We ran r²SCAN+rVV10 on NaSnSe2 in R-3m and found that its computed VBM–CBM gap is 0.0 eV. When PdSnSe in P213 is calculated with r²SCAN+rVV10, the computed VBM–CBM gap is 0.0 eV. When V$_5$K$_3$O$_{14}$ in P31m is calculated with HSE, the computed VBM–CBM gap is 3.5 eV. We ran HSE on NbAgRb$_2$Se$_4$ in Fddd and found that its computed VBM–CBM gap is 2.6 eV. When TiCu$_2$Cs$_2$Se$_4$ in P4$_2$/mcm is calculated with HSE, the computed VBM–CBM gap is 2.2 eV. We ran HSE on AgNa$_5$Te$_3$ in I$\bar{4}$m2 and found that its computed VBM–CBM gap is 2.3 eV. We ran HSE on C$_3$N$_4$ in P$\bar{6}$m2 and found that its computed VBM–CBM gap is 2.5 eV. We ran HSE on BiMnNa in P4/nmm and found that its computed VBM–CBM gap is 1.1 eV. We ran HSE on monoclinic MoRb2O4 and found that its computed VBM–CBM gap is 6.0 eV. We ran HSE on BiI$_2$Cl in C2/m and found that its computed VBM–CBM gap is 2.5 eV. When BaHf2S4 in P2/m is calculated with r²SCAN+rVV10, the computed VBM–CBM gap is 0.0 eV. We ran HSE on VMoO$_6$H in P1 and found that its computed VBM–CBM gap is 3.0 eV. We ran r²SCAN on Cd4AsSe2Cl in Pmn21 and found that its computed VBM–CBM gap is 1.0 eV. When V$_2$ThCaO$_8$ in I$\bar{4}$m2 is calculated with HSE, the computed VBM–CBM gap is 4.6 eV. We ran HSE on La$_2$CaGeCl$_4$ in R$\bar{3}$m and found that its computed VBM–CBM gap is 1.1 eV. When GeSe2 (amorphous) is measured, the optical gap is 2.18 eV (298 K, Tauc gap). We ran GW (G0W0 from r²SCAN) on cristobalite-like GeSe$_2$ in I$\bar{4}$2d and found that its computed VBM–CBM gap is 2.8 eV. We ran HSE on Tl$_2$KF$_3$ in I4/mmm and found that its computed VBM–CBM gap is 3.6 eV. We ran HSE on ZrH$_2$P$_2$O$_6$ in P$\bar{3}$m1 and found that its computed VBM–CBM gap is 6.0 eV. We ran HSE on rhombohedral CsGeBr$_3$ in R3m and found that its computed VBM–CBM gap is 1.3 eV. We ran HSE on BiBr in C2/m and found that its computed VBM–CBM gap is 0.9 eV. When AcF$_3$ in P6$_3$/mmc is calculated with HSE, the computed VBM–CBM gap is 9.1 eV. When Cs$_2$SiOS$_2$ in C2/m is calculated with HSE, the computed VBM–CBM gap is 4.5 eV. When LuAuTe2 in P-421m is calculated with HSE, the computed VBM–CBM gap is 0.8 eV. We ran HSE on stannite-type CuMn2InSe4 in I-42m and found that its computed VBM–CBM gap is 1.9 eV. When Li4LaAsI4 in I4/mmm is calculated with G0W0 with spin-orbit coupling, the computed VBM–CBM gap is 0.5 eV. When Bi$_3$O$_2$S$_2$Cl in I4mm is calculated with evGW0, the computed VBM–CBM gap is 1.1 eV. In the lab, Ga2SrTe4 (I4/mcm) shows a band gap of 0.93 eV (powder, 295 K, diffuse reflectance). We ran r²SCAN on Ga$_2$SrTe$_4$ in I422 and found that its computed VBM–CBM gap is 0.7 eV. When ScAgSe$_2$ in P$\bar{4}$2$_1$m is calculated with HSE, the computed VBM–CBM gap is 1.4 eV. We ran r²SCAN on Ga$_5$NiMg in P4/mmm and found that its computed VBM–CBM gap is 0.0 eV. We ran HSE on NH$_4$CuMoS$_4$ in I$\bar{4}$ and found that its computed VBM–CBM gap is 2.0 eV. When KBr$_2$Cl in P4/mmm is calculated with r²SCAN+rVV10, the computed VBM–CBM gap is 1.8 eV. When SnCdSrO$_4$ in P2/m is calculated with HSE, the computed VBM–CBM gap is 3.1 eV.